r2SCAN+U+rVV10 run on Cs3Cr2Br9 (#194), for T = 300 K finished: median heat-carrier MFP = 12 nm, median group velocity vg of the heat carriers = 1.3 km s⁻¹, τ_median of heat-conducting phonons = 7.7 ps
r2SCAN run on rubidium perbromate (RbBrO4) (#62) finished: high-frequency dielectric constant = 2.34, phonon contribution to the static permittivity = 3.45, RI = 1.53, birefringence Δn = 0.002, reflectivity below the band gap = 0.044, αel = 8.02 Å³ per formula unit
r2SCAN run on cadmium diphosphide (CdP2) (#98) finished: F_vib(50 K) = 42 meV atom⁻¹, F_vib(100 K) = 38 meV atom⁻¹, F_vib(200 K) = 21 meV atom⁻¹, F_vib(298 K) = -6 meV atom⁻¹, F_vib(600 K) = -128 meV atom⁻¹, F_vib(1000 K) = -347 meV atom⁻¹
r2SCAN and HSE06 run on praseodymium cuprate (Pr2CuO4) (#64) finished: static εr = 44.5
r2SCAN run on manganese gallium selenide (MnGa2Se4) (#121) (remark: without LO-TO splitting) finished: ω_max(Γ) = 270 1/cm [experiment: MnGa2Se4 (I-4): highest zone-centre phonon = 255.3 cm⁻¹ (single crystal, 295 K, polarised Raman)]
r2SCAN run on Ag2InBS4 (#82) finished: F_vib(50 K) = 43 meV atom⁻¹, F_vib(100 K) = 38 meV atom⁻¹, F_vib(200 K) = 19 meV atom⁻¹, F_vib(298 K) = -10 meV atom⁻¹, F_vib(600 K) = -138 meV atom⁻¹, F_vib(1000 K) = -365 meV atom⁻¹
r2SCAN run on indium metaphosphate (InP3O9) (#9), for T = 600 K finished: 50% thermal conductivity accumulation frequency = 47 1/cm, 90% thermal conductivity accumulation frequency = 482 1/cm
HSE06 + SOC run on BaCaMgAs2 (#36), electron transport finished: peak relaxation-time-normalized power factor at 300 K = 4.0 ×10¹⁰ W/(m K² s), peak relaxation-time-normalized power factor at 600 K = 13 ×10¹⁰ W/(m K² s), peak relaxation-time-normalized power factor at 900 K = 27 ×10¹⁰ W/(m K² s)